Simulation summary

Li2HgBr4 [P-42m]; DFT-PBEsol (remark: without LO-TO splitting); highest-frequency Γ mode without LO–TO splitting: 335 cm-1
Cs2Li4Br5Cl [No. 121], P = 0.5 GPa; DFT-r2SCAN (remark: without LO-TO splitting); highest-frequency Γ mode without LO–TO splitting: 387 cm-1
MoNi [Pmma]; DFT-r2SCAN (remark: without LO-TO splitting); highest-frequency Γ mode without LO–TO splitting: 253 cm-1
B4N2PAs [No. 25]; DFT-PBEsol (remark: without LO-TO splitting); highest-frequency Γ mode without LO–TO splitting: 931 cm-1
calcium stannate [No. 63], uniaxially strained by +1% along [100]; DFT-PBEsol (remark: without LO-TO splitting); highest-frequency Γ mode without LO–TO splitting: 667 cm-1
BaVN3 [No. 63]; DFT-HSE06 (remark: without LO-TO splitting); highest-frequency Γ mode without LO–TO splitting: 1201 cm-1
LiNi2P2 [No. 139], (001) in-plane biaxial strain of +4.5%; DFT-HSE06 (remark: without LO-TO splitting); highest-frequency Γ mode without LO–TO splitting: 462 cm-1
SiGe [P63mc], +0.5% biaxial strain in the (10-10) plane; Tersoff (force field) (remark: without LO-TO splitting); highest-frequency Γ mode without LO–TO splitting: 445 cm-1; vs observed: Si0.5Ge0.5 (diamond-type random alloy, Fd-3m): highest zone-centre phonon = 490 cm⁻¹ (film, 300 K, Raman scattering)
Zn5SnSi [No. 123]; DFT-PBEsol (remark: without LO-TO splitting); highest-frequency Γ mode without LO–TO splitting: 257 cm-1
TaHfMoRh [No. 99]; PET-OMat-S (machine-learned potential) (remark: without LO-TO splitting); highest-frequency Γ mode without LO–TO splitting: 230 cm-1
NaCd2AlS4 [No. 121]; DFT-PBEsol (remark: without LO-TO splitting); highest-frequency Γ mode without LO–TO splitting: 438 cm-1
Cd4MgZnSe5Te [No. 8]; DFT-r2SCAN (remark: without LO-TO splitting); highest-frequency Γ mode without LO–TO splitting: 293 cm-1